Computed values

r2SCAN predicts that ordered Ta0.5Nb0.5P (space group No. 25) (+1.5% biaxial strain in the (010) plane, other dimensions held) (remark: without LO-TO splitting) has a top optical phonon of 388 cm⁻¹.
LDA gives lonsdaleite elemental silicon (-1.5% biaxial strain in the (0001) plane) (remark: without LO-TO splitting) a top optical phonon of 522 cm⁻¹. Experimentally, unstrained Si (4-layer polytype, P63/mmc) has a highest zone-centre phonon of 516 cm⁻¹ (powder, Raman at room temperature).
HSE06 gives ordered Ge0.3Si0.7 (space group No. 160) an energy of formation of 0.01 eV per atom.
r2SCAN predicts that CaMg2CdO4 (space group Cmmm) (+1.5% biaxial strain in the (001) plane) has a volume of 11.9 Å³ per atom.
LAK gives Ta2V (space group P4/nmm) a density of states within about 0.4 eV of the Fermi level of 1.316 states/eV per atom.
r2SCAN gives L12 Pt3Fe (space group No. 221) a density of states within about 0.4 eV of the Fermi level of 0.793 states/eV per atom, a spin polarisation near the Fermi level of -31.63 %, a highest zone-centre vibration of the computed cell of 216.4 cm⁻¹ and a largest spin moment on one atom of 3.583 μB. In the lab, it shows an ordered moment of 3.3 μB (for Fe, neutron diffraction).
PBEsol predicts that LaAgCdSb2 (space group No. 156) (+4.5% shear strain between [11-20] and [1-100]) has an energy relative to the unstrained cell of 5.339 meV/atom and a shear stress of 1.380 GPa.
PBEsol predicts that SrLaNi2Sb2 (space group No. 164) has a volume of 23.8 Å³ per atom.
r²SCAN+SOC gives Y2ScGaN (space group P4/mmm) a volume of 19.8 Å³ per atom.
TASK gives nitrogen(IV) oxide (space group No. 204) (at 1 GPa) a calculated band gap of 3.55 eV.
rSCAN gives vacancy-ordered double perovskite Rb2TeBr6 (space group Fm-3m) (on the lattice of Cs2TeBr6) a mean electron mass of 0.45 electron masses.
r²SCAN+rVV10 predicts that ScNi2In (space group No. 71) (remark: doubtful: the average over energy may be far from the value at the Fermi level itself, and can even change the other way) has a density of states within about 0.4 eV of the Fermi level of 0.640 states/eV per atom.
HSE06+BSE predicts that Ca2HgF6 (space group No. 71) (-2.4% biaxial strain in the (001) plane) has a binding energy of the lowest direct exciton of 1.690 eV and a refractive index at 589 nm with excitons of 1.657.
r2SCAN gives ordered Ga0.25Al0.75N (space group No. 12) (-0.5% biaxial strain in the (001) plane) a longest distance from Ga to its first shell of neighbours of 2.077 Å and a strain normal to the (001) plane of 0.303 %.
PBEsol gives BaCuSn (space group No. 187) (on the lattice of BaAuSn) (remark: doubtful: it relaxed to a cell whose proportions differ from the given one's by over 8%) a resistivity times mean free path, ρλ (in the basal plane) of 37.34 10⁻¹⁶ Ω m² and a resistivity times mean free path, ρλ (along c) of 14.84 10⁻¹⁶ Ω m².
PET-OMat-S (machine-learned potential) gives ordered Hf0.5Ti0.5Ta2 (space group No. 216) an elastic constant C11 of 129.0 GPa, an elastic constant C12 of 134.1 GPa and an elastic constant C44 of 9.94 GPa.
HSE06 predicts that Mg3Ta2NbN6 (space group C2/m) (remark: doubtful: it includes the strain energy of another functional's geometry) has an energy of mixing from MgTaN2 and MgNbN2 in the R-3m structure of -5.411 meV/atom.
r2SCAN predicts that wurtzite beryllium selenide (space group No. 186) (+3% biaxial strain in the (11-20) plane) has an energy relative to the unstrained cell of 16.92 meV/atom and a mean in-plane stress, positive in tension of 5.084 GPa.
PBEsol gives LaRh2Li4 (space group No. 139) (remark: without LO-TO splitting) a top optical phonon of 466 cm⁻¹.
MACE-MPA-0+D3(BJ) (machine-learned potential) gives Cd2Mg5S7 (space group R3m) a bulk modulus of 59 GPa.
rev-vdW-DF2 predicts that chalcopyrite cadmium germanium diarsenide (at 2 GPa) has a volume of 25.6 Å³ per atom.
SevenNet-0 (machine-learned potential) gives SrCu2SiS4 (space group No. 121) (+1.2% biaxial strain in the (001) plane) an energy relative to the unstrained cell of 1.187 meV/atom and a mean in-plane stress, positive in tension of 0.817 GPa.
PBEsol gives KNa2LaI6 (space group No. 146) (+1% biaxial strain in the (0001) plane) a lowest optical phonon at the zone centre (negative if imaginary) of 27.35 cm⁻¹, a mean electronic relative permittivity of 3.525, a long-wavelength refractive index (mean over directions) of 1.877 and a birefringence (extraordinary less ordinary index) of 0.008.
r²SCANh predicts that ordered SeIBr0.75Cl0.25 (space group No. 1) has a calculated band gap of 1.58 eV.